First-principles data

When Zn_Al in Ga3AlP3As (#25) (site fraction 1/4) is calculated with HSE06, the calculated widest DOS gap near the Fermi level E_F is 1.853 eV and the calculated E_gap (HOMO-LUMO) is 0.000 eV.
We ran TM on BaHf2O5 (#12) and found that its calculated widest DOS gap near the Fermi level E_F is 3.738 eV and its calculated E_gap (HOMO-LUMO) is 3.738 eV.
We ran HLE16 on Si substituting for Al in AgAlSe2 (P42/m) (1 in 8) and found that its calculated widest DOS gap near the Fermi level E_F is 2.049 eV and its calculated E_gap (HOMO-LUMO) is 0.619 eV. As measured, undoped AgAlSe2 (chalcopyrite, I-42d) has a band gap of 2.55 eV.
When a 2D slab of ZrTiI4 is calculated with HSE06, the calculated widest DOS gap near the Fermi level E_F is 0.595 eV and the calculated E_gap (HOMO-LUMO) is 0.595 eV.
When a neutral F vacancy in IrAlF6 (R-3) (32-atom cell) is calculated with r2SCAN+D3(BJ), the calculated widest DOS gap near the Fermi level E_F is 1.433 eV and the calculated E_gap (HOMO-LUMO) is 1.433 eV.
We ran HSE06 on S_O (10-fold site) in alpha-SrUO4 (with 6.25% sulfur) and found that its calculated widest DOS gap near the Fermi level E_F is 3.338 eV and its calculated E_gap (HOMO-LUMO) is 3.338 eV.
When monoclinic Y2O3 (C2/m) is calculated with DD-r2SCANH, the calculated widest DOS gap near the Fermi level E_F is 6.708 eV and the calculated E_gap (HOMO-LUMO) is 6.708 eV. Experiment gives Y2O3 (Ia-3) a band gap of 5.6 eV (approximate value).
We ran TASK on Sb_S (site 2 of 3) in BeY3CrS7 (#173) (site fraction 1/14) (remark: not the ground state; doubtful) and found that its calculated widest DOS gap near the Fermi level E_F is 0.347 eV.
When neutral H_i in Ca2NH (#227) (cell size N_atoms = 32) is calculated with HSE06, the calculated widest DOS gap near the Fermi level E_F is 2.369 eV, the calculated E_gap (HOMO-LUMO) is 0.000 eV, the net μ_spin per cell is 1 μB and the largest atomic spin magnetic moment is 0.189 μB.
We ran r2SCAN on AgBiSBr2 (#63) and found that its calculated widest DOS gap near the Fermi level E_F is 0.777 eV and its calculated E_gap (HOMO-LUMO) is 0.777 eV.
We ran PBEsol on Ce_Zr in cubic perovskite BaZrO3 (site fraction 1/7) and found that its calculated widest DOS gap near the Fermi level E_F is 2.541 eV and its calculated E_gap (HOMO-LUMO) is 2.541 eV. As measured, undoped BaZrO3 (Pm-3m) has a band gap of 4.93 eV (powder, diffuse reflectance).
When Nb_Sn in dolomite-type BaB2SnO6 (site fraction 1/4) is calculated with HSEsol, the calculated widest DOS gap near the Fermi level E_F is 3.555 eV, the calculated E_gap (HOMO-LUMO) is 2.010 eV, the net μ_spin per cell is 1 μB and the largest atomic spin magnetic moment is 0.777 μB.